First-principles data

Formula	Space group	System	observed	Functional	Volume [Å³/atom]
NaV₃O₇	Pmmn, No. 59	-	-	r2SCAN	12.5
HfMo₂O₈	P3̄1c, No. 163	-	-	r2SCAN+rVV10	15.2
NeW₅₄	P4̄m2, No. 115	spin polarisation off	-	r2SCAN	15.9
NaNd₃MnTi₃O₁₂	P1, No. 1	-	-	HSE06	11.9
Cu₂CdGeTe₂Se₂	Fmm2, No. 42	-	-	r2SCAN+rVV10	25.4
Heusler Ni₂HfGa	-	-	volume = 13.81 Å³/atom (diffraction)	r2SCAN+rVV10	13.5
Nb₂Mo₂C₃	C2/m, No. 12	-	-	PBEsol	11.8
SiSe₂	P2₁/c, No. 14	-	SiSe2 (Ibam): volume = 28.25 Å³/atom (diffraction)	r2SCAN+D4	26.9
IrCuAl₂	P4/mmm, No. 123	-	-	r2SCAN+rVV10	13.1
CaC2-type YC₂	-	-	volume = 13.95 Å³/atom (diffraction)	r2SCAN	13.9
Ca₂Co₂Cl	P6₃/mmc, No. 194	-	-	r2SCAN	21.1
NiNb3Se6	P6322	-	-	r2SCAN	19.9
Sc₆Se₂S	P2₁/c, No. 14	-	-	r2SCAN	20.9
Zn5Te4S	I-4	-	-	r2SCAN+rVV10	26.2
RbYSe₂	R3̄m, No. 166	-	-	r2SCAN+rVV10	30.1
Cu₇AuIn₈Te₁₆	I4̄, No. 82	-	-	HSEsol	29.8
Cu₂BeGeTe₄	I4̄, No. 82	-	-	r2SCAN	25.6
BaSrCeBiO₆	P1̄, No. 2	-	-	r2SCAN+rVV10	16.2
Zr₂Rh₃Pd₃	Pmmm, No. 47	-	-	r2SCAN	15.6
MgCdO₂	R3̄m, No. 166	-	-	r2SCANh	11.1
AlIrO₄	Cmmm, No. 65	-	-	r2SCAN	9.8
NiTiWO₆	P4₂nm, No. 102	-	-	r2SCAN+U	10.7
Zn16Ti16O47Te	P1	no spin	-	r2SCANh	10.5
Ti₄SnSb	I4mm, No. 107	-	-	r2SCAN	19.0
Ni₆InAs	P4/mmm, No. 123	-	-	r2SCAN	11.8
Ag₁₆ZnBe₇Ge₈S₃₂	I4̄, No. 82	-	-	r2SCANh	19.9
Gd₃MgO	Pm3̄m, No. 221	-	-	r2SCAN	23.4
Cd₃Te₂S	Fdd2, No. 43	-	-	r2SCAN+rVV10	31.0
Fe₂Al	C2/m, No. 12	-	-	r2SCAN	12.5
ScMo₇(P₂O₇)₈	P1̄, No. 2	-	-	r2SCAN+U	13.1
Fe₂AlSi	Pm3̄m, No. 221	-	-	r2SCAN	10.8
ThHf₂N₄	Cmcm, No. 63	-	-	r2SCAN	13.3